Calculated properties

ZrSnCa2O6 (Fm-3m, No. 225), at 5 GPa
functional: PBE0@PBE
computed minimum direct energy gap: 6.413 eV

Sc3BN4 (Pm, No. 6), at 6 GPa
functional: optB86b-vdW
electron band mass: 0.87 m_e

Ga2BC2 (I4/mmm, No. 139)
functional: PBEsol
a-axis lattice constant: 3.265 Å
c: 10.21 Å
D_calc: 5.321 g/cm^3

SnSSe, freestanding sheet
functional: PBE
remark: without LO-TO splitting
highest phonon wavenumber at q = 0 (without LO–TO splitting): 321 cm-1

zinc-blende SiGe (F-43m)
functional: revPBE
relative energy vs. the P-3m1 polymorph: -3.24 meV/atom

AlInSc2N4 (C2/m, No. 12), shear strain of +4.5% between the [010] and [100] directions
functional: PBE
mean nearest-neighbor separation: 2.142 Å
minimum first-shell distance around N: 2.093 Å
d_max from N to its first coordination shell: 2.354 Å

TiZr3O8 (Pmm2, No. 25)
functional: MACE-MPA-0 (machine-learned potential)
E_form: -3.36 eV/atom

β-GaSe (P63/mmc), +1% biaxial strain in the (0001) plane
functional: LDA
E_strain: 1.707 meV/atom
mean in-plane stress (negative in compression): 1.194 GPa

C15 Co2Nb (Fd-3m, No. 227), biaxially strained by +2% in the (001) plane
functional: RPBE
DOS near EF (about ±0.2 eV): 1.700 states/eV per atom

AgCoZr2 (Amm2, No. 38), -1.5% biaxial strain parallel to (010), zero out-of-plane strain
functional: PBE
mean nearest-neighbor separation: 2.629 Å
minimum first-shell distance around Ag: 2.755 Å
d_max from Ag to its first coordination shell: 3.325 Å

AgMo (Cmmm, No. 65), under uniaxial strain of -1% in the [001] direction
functional: LDA
remark: doubtful
mean Fermi speed: 5.098 10⁵ m/s

KNbO3 (P4mm), +2.4% uniaxial strain along [100]
functional: PBEsol
E_strain: 7.200 meV/atom
uniaxial tensile stress (negative in compression): 7.639 GPa

LiBiO3 (R-3c), on the lattice of LiNbO3
functional: PBE
remark: without LO-TO splitting
highest phonon wavenumber at q = 0 (without LO–TO splitting): 731 cm-1

ZrS2 (P-3m1), -0.5% biaxial strain in the (0001) plane
functional: PET-OMat-S+D3(BJ) (machine-learned potential)
E_strain: 0.473 meV/atom
mean in-plane stress (negative in compression): -0.720 GPa

Pt3Pd5 (Cmm2), -1% biaxial strain in the (001) plane
functional: PBEsol
d_max from Pd to its first coordination shell: 2.793 Å
out-of-plane strain ε⊥ for the (001) orientation: 1.278 %

2H-carborundum, under uniaxial strain of -3% in the [1-100] direction
functional: GW (G0W0@LDA)
computed band gap: 2.91 eV
expt.: unstrained SiC (2H, P63mc): band gap 3.3 eV (298 K, indirect, approximate)

PbReS2Se2 (P3m1), at 3 GPa
functional: rev-vdW-DF2
DOS near EF (about ±0.2 eV): 0.889 states/eV per atom

CuRb3O2 (P21/c, No. 14), shear strain of +2.25% between the [100] and [010] directions
functional: PET-MAD-S 1.6 (machine-learned potential)
E_strain: 0.449 meV/atom
shear stress component: 0.273 GPa

Zn4GeSiO8 (I-4, No. 82)
functional: PBEsol+D3
electron band mass: 0.28 m_e

Al2SeS (P-6m2), +2.25% biaxial strain in the (0001) plane, other dimensions held
functional: PBE+D3(BJ)
mean nearest-neighbor separation: 2.407 Å
minimum first-shell distance around Se: 2.450 Å
d_max from Se to its first coordination shell: 2.450 Å

orthorhombic palladium monosilicide, biaxially strained by -0.75% in the (001) plane
functional: PBE
cell volume per atom: 14.9 Å^3/atom
expt.: unstrained PdSi (Pnma): volume 14.51 Å³/atom (diffraction)

CrBr3, sheet, +1.5% biaxial strain in its plane
functional: PBE
mean nearest-neighbor separation: 2.531 Å
vertical height h between the lowest and highest atoms: 2.857 Å
minimum first-shell distance around Cr: 2.531 Å
d_max from Cr to its first coordination shell: 2.531 Å

CdCo4Fe2Si (R-3m, No. 166)
functional: PET-OMat-S (machine-learned potential)
E_form: -0.09 eV/atom

TiZrSe4 (I-4m2, No. 119)
functional: PBE
DOS near EF (about ±0.2 eV): 0.245 states/eV per atom